Calculated properties

Compound, Space group, System, expt., Method, Remark, Result
TiW2NiB3, Cmc21, -, -, r2SCAN+rVV10, -, crystallographic density Dx 11.81 g/cc; E_hull (compound itself excluded from the hull) 19 meV per atom; cohesion energy 7.15 eV atom⁻¹; density of states at the Fermi energy 0.36 per eV per atom
LaPd2Si6Th, P4mm, element: Pd, -, DFT (r2SCAN), -, mean Pd 3d5/2 core-level shift due to screening 0.73 eV
LiSbSi2O6, Pbcn, -, -, DFT (r2SCAN), -, mean atomic volume 12.8 A^3/atom
BiOS2Y, P4/nmm, -, -, r2SCAN+rVV10, -, electron effective mass 0.20 mₑ
24R-silicon carbide, -, -, "SiC (cubic, beta, F-43m): formation enthalpy -65.3 kJ/mol (298.15 K)", DFT (r2SCAN), -, enthalpy of formation -0.30 eV atom⁻¹
Rb2PtSb2, Cmcm, -, -, r2SCAN+rVV10, -, mean atomic volume 34.9 A^3/atom
K2TeSe4, C2/m, -, -, r2SCAN+rVV10, -, lowest optical phonon frequency 56 cm-1; maximum phonon frequency ω_max at Γ (with NAC) 252 cm-1; frequency of K vibrating in phase with its periodic images 111 cm-1
IrNb2OsSn2, R3m, -, -, DFT (LDA), -, crystallographic density Dx 11.56 g/cc; density of states at the Fermi energy 0.84 per eV per atom
CaHf2Se4, P2/m, -, -, "r2SCAN+rVV10, for the best-conducting or the mean polarisation", -, lowest plasmon energy for the most conductive or the average polarisation 1.74 eV
LiNbO4Rb2, Cmc2_1, -, -, DFT (r2SCAN), -, mean atomic volume 18.4 A^3/atom
RuTa2Tc2Zr, Cmmm, -, -, DFT (r2SCAN), -, "r2SCAN square-wire resistivity ρ (w = 8 nm, T = 300 K) 19.2 μΩ·cm"
ReTi3W, R3m, -, -, DFT (r2SCAN), -, mean atomic volume 15.9 A^3/atom
Pd5TlP3, Cmcm, -, -, DFT (r2SCAN), -, net spin moment 0.00 Bohr magnetons per atom
Rb3Se8Zr4, R3m, -, -, r2SCAN+rVV10, -, "spin polarization of the current (negative for minority spin) 0.0 %; RMS Fermi velocity vF,rms 4.86 10⁵ m/s; minimum plasma frequency over all directions 0.32 eV; resistivity × mean free path (ρλ) 27.2 10⁻¹⁶ Ω m²; resistivity–mean free path product along the most favorable axis 18.3 10⁻¹⁶ Ω m²; free-carrier plasma frequency along the direction where it is highest 3.68 eV"
CuLiS3Zr, P2_1/m, -, -, r2SCAN+rVV10, without LO-TO splitting, highest Γ-point phonon frequency 363 cm-1
NaGe3P3, Pmc21, -, "optical gap 2.06 eV (at an unstated temperature, by diffuse reflectance)", hybrid DFT (HSE06), -, calculated energy gap 1.76 eV